Mg1 O8 Ta2 Zr1 (Cm), +2% biaxial strain in the (001) plane
functional: DFT (PBE)
a: 16.23 angstrom
b: 3.813 angstrom
cell parameter along the c axis: 5.194 angstrom
crystallographic density Dx: 6.258 g/cm³
⟨dNN⟩: 1.961 angstrom
minimum distance from Mg to its nearest neighbors: 2.065 angstrom

Ag3 W1 (I4/mmm)
functional: SevenNet-l3i5 (machine-learned potential)
ΔEf: 0.84 eV per atom

Ag1 Co2 Cu1 (P2/m), +1.5% biaxial strain in the (001) plane
functional: EAM (force field)
cell volume per atom: 13.3 Å3/atom

C1 N4 Ti2 W3 (P3m1), -1% biaxial strain in the (0001) plane
functional: DFT (PBEsol)
cell volume per atom: 9.7 Å3/atom

thallium tantalum selenide (Tl3TaSe4) (I-43m)
functional: GW (G0W0@PBEsol)
calculated band gap: 2.94 eV

Bi1 Sb1 Sn1 Te4, two-dimensional (2D) nanosheet, +3% uniaxial strain in its plane, at right angles to a shortest lattice vector, other dimensions held
functional: DFT (PBE)
strain energy: 4.800 meV/atom
uniaxial membrane stress (negative in compression): 2.128 N/m

Ge9Si7 (P3m1), +1.5% biaxial strain in the (10-10) plane
functional: MACE-MPA-0 (machine-learned potential)
strain energy: 4.967 meV/atom
mean in-plane stress (negative in compression): 2.364 GPa

Au2 Ni1 Pt1 (P2/m)
functional: MACE-MPA-0 (machine-learned potential)
cell volume per atom: 15.8 Å3/atom

As2 Ir1 Mg1 (R3m)
functional: MS2
density of states within about 0.2 eV of the Fermi energy: 0.514 states/eV per atom
mean magnitude of the group velocity on the Fermi surface: 4.706 10⁵ m/s

C2 Mo1 Si1 (P3m1), +3% biaxial strain in the (11-20) plane
functional: PET-MAD-S 1.6 (machine-learned potential)
strain energy: 27.89 meV/atom
mean in-plane stress (negative in compression): 12.91 GPa

Ir1 Ni1 Pt2 Si4 (Pm), at 16 GPa
functional: MACE-MPA-0 (machine-learned potential)
cell volume per atom: 13.4 Å3/atom

antifluorite potassium chloroplatinate
functional: DFT (PBEsol)
cell volume per atom: 25.4 Å3/atom
experimental value: volume 25.00 Å³/atom (20 K, diffraction)

MoO3, sheet, +1.6% biaxial strain in its plane
functional: HSE06 hybrid DFT
calculated Eg (direct): 4.382 eV

NbWTe4, sheet
functional: DFT-LDA
remark: doubtful: the average over energy may be far from the value at the Fermi level itself, and can even change the other way
density of states within about 0.2 eV of the Fermi energy: 0.693 states/eV per atom

ordered Sn0.5Ge0.5Se (Pmc21), +1% uniaxial strain along [100]
functional: DFT (PBE)
calculated Eg (direct): 0.827 eV

Mg1 Ni2 P1 (Pnma)
functional: AM05
density of states within about 0.4 eV of the Fermi energy: 0.388 states/eV per atom

C1 N3 Ti4 (C2/m), +2% biaxial strain in the (010) plane
functional: GFN1-xTB (tight binding)
cell volume per atom: 9.6 Å3/atom

Nb1 O6 Pb2 Sn1 (P4/mmm)
functional: DFT (PBEsol)
a: 4.077 angstrom
cell parameter along the c axis: 8.152 angstrom
crystallographic density Dx: 8.850 g/cm³
⟨dNN⟩: 2.182 angstrom

Ba1 H2 S2 Ti1 (Pmm2)
functional: DFT (PBEsol)
direction-averaged hole mass mh (harmonic mean): 0.288 m0

antiperovskite Co3SnC (Pm-3m), +1.2% biaxial strain in the (001) plane
functional: DFT (PBE)
total magnetic moment per atom: 0.38 μ_B/atom

NBT (NaBiTi2O6) (P4/mmm)
functional: DFT-LDA
remark: doubtful: it includes the strain energy of another functional's geometry
ΔEf: -2.69 eV per atom

ordered In0.4Ga0.2Al0.4Sb (R3m)
functional: PBE+D3
K0: 47 GPa

PbSrTi2O6 (P4/mmm), at 5 GPa
functional: revPBE
calculated Eg (direct): 1.652 eV

O2 Sn1 Zn1 (P-6m2)
functional: DFT (PBEsol)
remark: doubtful: it includes the strain energy of another functional's geometry
ΔEf: -0.92 eV per atom